DFT results

As measured, unstrained Ni2Si2Y (I4/mmm) has a = 3.955, c = 9.568 Å (powder, X-ray diffraction). At the DFT (PBEsol) level, Ni$_2$Si$_2$Y (I4/mmm) (uniaxial strain ε = +1% along [001]) shows a unit-cell edge length a of 3.912 angstrom, a unit-cell edge length c of 9.537 angstrom, a density of 5.971 g/cm^3, an average nearest-neighbor distance of 2.429 angstrom, a shortest Y–neighbor distance in the first coordination shell of 3.020 angstrom and a longest center-to-vertex distance in the Y coordination polyhedron of 3.084 angstrom.